Calculated properties

tetragonal Mo₂FeGaN (space group #123) | r²SCAN | B0 230 GPa
trigonal BAl₃SbAs₃ (space group #156) | PET-OMat-S (machine-learned potential) | shear modulus (VRH average) 32.91 GPa | Hill-averaged Young's modulus 84.80 GPa | C11 101.6 GPa | C12 45.31 GPa | C13 39.77 GPa | C33 156.4 GPa
rhombohedral NaRhF₆ (space group #148), (0001) biaxial strain, ε = -0.5% | r²SCAN (remark: doubtful: the cell may not be fully relaxed) | atomic volume 13.6 A^3/atom
hexagonal V₂NbSe₄Te₂ (space group #187) | rev-vdW-DF2 | enthalpy of formation -0.57 eV/atom
Cu3Au-type PtNi₃, [110] axis strained uniaxially by +1.5% | optPBE-vdW | magnetic moment 0.60 μB/atom [measured: unstrained PtNi3 (Cu3Au type (L1_2), ordered, Pm-3m): saturation moment per atom 0.38 μB (annealed, ordered; extrapolated to 0 K)]
Fe6Co2MnNi (space group I4mm), I4mm order with 71% unlike pairs | r²SCAN (remark: doubtful: the cell isn't fully relaxed) | enthalpy of formation -0.06 eV/atom
monoclinic C₁₂H₄Br₄O₂ (space group #14), at 4 gigapascals | r²SCAN+D3(BJ) | maximum first-shell C–neighbour separation r_max 1.460 Å | relative volume change -15.06 %
La4GeSi3 (space group Pmm2), +0.75% biaxial strain in the (001) plane | HSE | atomic volume 26.3 A^3/atom
orthorhombic NiVO₄ (space group #74), (001) biaxial strain, ε = +2.4% | CHGNet 0.3.0 (machine-learned potential) | atomic volume 10.6 A^3/atom
monoclinic Li₂BeSiTe₄ (space group #5) | r²SCAN | calculated VBM–CBM gap 1.79 eV
chalcopyrite AgGaTe₂ | r²SCAN | enthalpy of formation -0.34 eV/atom [measured: formation enthalpy -140.2 kJ/mol]
rhombohedral HfZr₃S₆Se₂ (space group #166) | MACE-MPA-0+D3(BJ) (machine-learned potential) | lowest optical phonon frequency at Γ (imaginary shown as negative) 44.69 cm-1
triclinic Cr₂VNb₂N₅ (space group #2), atomic ordering with C2/m symmetry | GAM | magnetic moment 0.68 μB/atom
CaFeSn2 (space group Cmcm) | mBEEF (remark: doubtful: it includes the strain energy of another functional's geometry) | enthalpy of formation -0.21 eV/atom
ZrSeTe (space group C2/m), -1.6% uniaxial strain along [010] | r²SCAN+D3(BJ) | atomic volume 28.2 A^3/atom
trigonal ReV₂S₂Se₄ (space group #156) | rev-vdW-DF2 | atomic volume 19.9 A^3/atom
rhombohedral SnBiSe₃ (space group #148) | rev-vdW-DF2 | atomic volume 29.4 A^3/atom
hexagonal Mn₃Sn (space group #194) | r²SCAN | magnetic moment 2.80 μB/atom
orthorhombic PtPd₃Ni₂Si₃ (space group #38) | r²SCAN | density of states within about 0.2 eV of the Fermi energy 0.229 states/eV per atom
monoclinic Cs₂TiF₂Cl₄ (space group #12) | LDA | atomic volume 25.0 A^3/atom
trigonal InAlPAs (space group #156), [11̄00] axis strained uniaxially by -3% | MGGAC | effective mass of electrons 0.41 m0
rhombohedral FeCu₂Au (space group #166) | PET-OMat-S (machine-learned potential) | atomic volume 13.8 A^3/atom
orthorhombic SnPb₃ (space group #59) | GGA-PBEsol | density of states within about 0.2 eV of the Fermi energy 0.239 states/eV per atom
Mn2P (space group P63/mmc) | HISS | calculated VBM–CBM gap 0.00 eV [measured: Mn2P (P-62m): band gap 0 eV (a metal, no gap)]
rock-salt HgTe (space group #225), at 3 gigapascals | TASK | calculated VBM–CBM gap 0.00 eV [measured: HgTe (phase not stated) at ambient pressure: band gap 0.0 eV (zero-gap material)]
tetragonal Sr₂CuNi₃P₄ (space group #115) | PET-OMat-S (machine-learned potential) | atomic volume 15.8 A^3/atom
orthorhombic Pb₆S₂SeTe₃ (space group #47), (001) biaxial strain, ε = +1.5% | HSE | calculated VBM–CBM gap 0.35 eV
tetragonal RuPtCoAl₃ (space group #99), (001) biaxial strain, ε = +3% | GGA-PBEsol | lattice constant a 3.077 Å | c-axis lattice parameter 8.505 Å | calculated density 8.992 g/cm^3 | average nearest-neighbor distance 2.565 Å | shortest Co nearest-neighbour distance 2.521 Å | maximum first-shell Co–neighbour separation r_max 3.077 Å
α-tetrathiafulvalene (C₆H₄S₄) (space group #14), biaxially strained by +1.5% in the (001) plane, cell otherwise fixed | r²SCANh | calculated minimum direct band gap 2.163 eV
monoclinic LiCuBi₂Se₄ (space group #10) | PET-OMat-S (machine-learned potential) | shear modulus (VRH average) 15.84 GPa | Hill-averaged Young's modulus 42.94 GPa | Hill-averaged Poisson ratio 0.355 | longitudinal wave velocity of the polycrystalline aggregate 3.146 km s⁻¹ | aggregate shear-wave velocity VS 1.491 km s⁻¹ | Debye temperature ΘD from the average sound velocity 174.6 K
monoclinic HgCdZn₂TeSe₃ (space group #6) | r²SCAN | enthalpy of formation -0.56 eV/atom
BaAuP (space group I-4m2) | HISS | B0 64 GPa